First-principles data

| formula | space group | case | functional | remark | result | lab value |
|---|---|---|---|---|---|---|
| GeBi₂Te₄ | - | ultrathin sheet | PBE | - | unit-cell parameter a 4.368 angstrom; average nearest-neighbour interatomic distance 3.048 angstrom; thickness between the outermost atoms 11.05 angstrom | - |
| MnNbO₄ | Cmmm | - | MACE-MPA-0 (machine-learned potential) | not the ground state | compression modulus 157 GPa | - |
| wurtzite GaSb | P63mc | - | GW (G0W0@PBE) | - | calculated VBM–CBM gap 0.7 eV | GaSb (P63mc): band gap = 0.84 eV (nanostructure, monochromated valence EELS onset) |
| Hg4S2TeSe | P-4m2 | - | Stillinger-Weber (force field) | - | lowest zone-centre optic mode frequency (negative when imaginary) 23.06 1/cm | - |
| R8 Si | R3̄ | +1% biaxial strain in the (0001) plane | PBEsol | - | atomic volume 18 Å^3/atom | unstrained Si (Fd-3m): volume = 20.02 Å³/atom (diffraction) |
| Fe9Pt2Pd | P4/mmm | - | PW91 | doubtful: it includes the strain energy of another functional's geometry | ΔEf 0.0 eV per atom | - |
| CdP2SnS6 | R-3 | R-3 order with 100% unlike pairs | HSE06@PBE | - | calculated VBM–CBM gap 2.1 eV | - |
| PtAgCuAl | Pmmm | - | PBE | - | density of states N(E) averaged over approximately EF ± 0.2 eV 0.379 states/eV per atom; mean Fermi velocity ⟨vF⟩ 6.993 10⁵ m/s | - |